GGA-PBEsol predicts that monoclinic CaPb2SnTe4 (P2/m, monoclinic) (+2.4% uniaxial strain along [001], other dimensions held) has a theoretical bandgap of 0.48 eV.
HSE06 hybrid DFT gives monoclinic ordered Cd0.75Zn0.25O (Pm, monoclinic) a theoretical bandgap of 1.29 eV. Measurements on Cd0.75Zn0.25O (alloy, Fm-3m) find an optical gap of 2.8 eV.
rSCAN gives TiGe3C4 (P3m1) a theoretical bandgap of 0.98 eV.
HSE06 hybrid DFT predicts that Rb2SeCl4IBr (I4mm) has a theoretical bandgap of 2.38 eV.